Computed values

- zirconium platinum silicide Zr2PtSi2 in Immm, orthorhombic: HSE12 volume 16.7 Å³ per atom
- ZnS in R3m, +3% biaxial strain in the (0001) plane: PET-OMAD-S (machine-learned potential) (remark: without LO-TO splitting) top optical phonon 327 cm⁻¹ [expt.: unstrained ZnS (F-43m): highest zone-centre phonon = 277 cm⁻¹ (Raman scattering at room temperature)]
- intermetallic Ni2AuGa in P4/mmm, tetragonal, under biaxial strain of +2.4% in the (001) plane, other dimensions fixed: HSE12s lowest optical phonon at the zone centre (negative if imaginary) 81.25 cm⁻¹
- NaAsSe2 in R-3m, rhombohedral: LDA volume 21.9 Å³ per atom [expt.: NaAsSe2 (Pc): volume = 25.47 Å³/atom (100 K, diffraction)]